DFT results

PBE gives orthorhombic In2O3 (space group Pnma) (remark: doubtful: the gap is so narrow that the bands may be inverted) a directional harmonic mean hole mass ⟨1/mh*⟩⁻¹ of 3.629 m₀.
PBE+U gives cubic Co3Eu3Sb4 (space group I-43d) an a-axis length of 9.799 Å.
MACE-MPA-0 (machine-learned potential) gives rhombohedral Pb2SSe (space group R-3m) a V/N of 28.7 A^3/atom.
PBEsol gives orthorhombic Sn2In2Ag (space group Fmm2) (at 2 GPa) a density of states within about 0.2 eV of the Fermi energy of 0.450 states/eV per atom.
HSE06 predicts that InGa2PAs2 (space group P3m1) has a calculated band-gap energy of 0.88 eV.
MACE-MPA-0 (machine-learned potential) predicts that tetragonal ZnPdAu3Co3 (space group P4mm) (remark: without LO-TO splitting) has a maximum zone-center phonon frequency (no LO-TO splitting) of 202 cm-1.
LDA predicts that monoclinic Zn2MgO3 (space group C2/m) (+1.6% uniaxial strain along [100], other dimensions held) has a calculated minimum direct energy gap of 1.655 eV. Experiment gives Zn2MgO3 (alloy, P63mc) a band gap of 3.99 eV (film, optical transmission).
PBE gives trigonal GeTi2C2Sn (space group P3m1) a ΔEf of 0.20 eV per atom.
PBE predicts that a free-standing 2D crystal of ZrYCl2 (+3.6% biaxial strain in its plane) (remark: doubtful) has a work function of 4.79 eV.
PBE+D3(BJ) predicts that orthorhombic CaS3 (space group Pmm2) has a mean Fermi velocity ⟨vF⟩ of 13.37 10⁵ m/s.
PBE predicts that orthorhombic VWC2 (space group Pmm2) (-1.5% biaxial strain in the (100) plane) has a V/N of 9.7 A^3/atom.
PET-MAD-S 1.6 (machine-learned potential) predicts that rock salt GeS has a ΔEf of -0.17 eV per atom. As measured, GeS (orthorhombic, Pnma) has a formation enthalpy of -69 kJ/mol.
LDA gives tetragonal NiCo5Nb2Ti2 (space group P4/mmm) (+1.5% uniaxial strain along [110]) a density of states within about 0.2 eV of the Fermi energy of 1.399 states/eV per atom, a spin polarisation in the vicinity of the Fermi level of 0.50 % and a largest single-site spin moment (m_max) of 0.551 Bohr magnetons.
PBE gives orthorhombic Sn8AuPd (space group C222) (+1.5% biaxial strain in the (001) plane, other dimensions held) a ΔE vs. the undeformed cell of 3.637 meV/atom and an average in-plane stress (σxx + σyy)/2 (tensile > 0) of 1.687 GPa.
PBE+U predicts that rhombohedral CoLi2Na3F8 (space group R-3m) has a calculated band gap on the k-point mesh, which may exceed the true gap (0 if below 0.1 eV) of 1.89 eV.
GFN1-xTB (tight binding) predicts that trigonal GaInN2 (space group P3m1) (+1.2% uniaxial strain along [1-100]) has a ΔE vs. the undeformed cell of 0.688 meV/atom and a uniaxial stress σ (positive in tension) of 1.232 GPa.
PBE+D3(BJ) predicts that NbSeTe (space group P-6m2) (P-6m2 order with 35% unlike pairs) has an a-axis length of 3.496 Å, a unit-cell parameter c of 26.21 Å, a mass density of 7.171 g cm⁻³ and an average nearest-neighbor distance of 2.673 Å.
rev-vdW-DF2 gives TaGe2 (space group I4/mmm) (+2% uniaxial strain along [100]) a calculated band-gap energy of 0.00 eV. In the lab, unstrained TaGe2 (C40, P6222) shows a band gap of 0 eV (a metal, no gap).
PET-OMat-S (machine-learned potential) predicts that a free-standing 2D crystal of AlBP2 has a lowest q = 0 optical phonon frequency ν_opt (minus sign if imaginary) of -50.56 cm-1.
PBEsol gives Zn5S3SeTe (space group Imm2) (-1% biaxial strain in the (001) plane) (remark: doubtful) a directional harmonic mean hole mass ⟨1/mh*⟩⁻¹ of 0.451 m₀.
mBJ predicts that rhombohedral Ag3AsSe3 (space group R3c) (+0.75% biaxial strain in the (0001) plane) has a directional harmonic mean hole mass ⟨1/mh*⟩⁻¹ of 0.387 m₀.
PBEsol predicts that Sr2ZrSnO6 (space group Fm-3m) (on the lattice of Ba2ZrSnO6) has a bulk modulus B of 135 GPa.
PBEsol predicts that SnGe2SiO8 (space group C2) has a directional harmonic mean hole mass ⟨1/mh*⟩⁻¹ of 3.210 m₀.
r2SCAN gives tetragonal VHf2N3 (space group I4/mmm) a net magnetic moment μ of 0.36 μB per atom.
SCAN gives NbW2Mo (space group C2/m) (C2/m order with 67% unlike pairs) (remark: doubtful: it includes the strain energy of another functional's geometry) a ΔEf of -0.04 eV per atom.
LDA predicts that monoclinic Mo2W2SeSTe6 (space group Pm) has a V/N of 23.1 A^3/atom.
PBEsol predicts that tetragonal MoCeBa2Se6 (space group P4/mmm) has a ΔEf of -1.19 eV per atom.
PBE gives In3Au5S4 (space group C2/m) a ΔEf of -0.08 eV per atom.
PBE predicts that tetragonal Ti2LaKO6 (space group P4/mmm) (+3% biaxial strain in the (100) plane) (remark: doubtful) has a CBM effective mass of 0.59 m₀.
r2SCAN gives CsCl-type CoSi (space group Pm-3m) a density of states within about 0.2 eV of the Fermi energy of 0.350 states/eV per atom, a spin polarisation in the vicinity of the Fermi level of -45.63 % and a largest single-site spin moment (m_max) of 0.957 Bohr magnetons.
MACE-MPA-0 (machine-learned potential) gives orthorhombic CuYOS (space group Pmm2) a lowest q = 0 optical phonon frequency ν_opt (minus sign if imaginary) of 93.91 cm-1.
GFN1-xTB (tight binding) gives Ga6P5As (space group P-4m2) (-1% uniaxial strain along [100]) a V/N of 22.6 A^3/atom.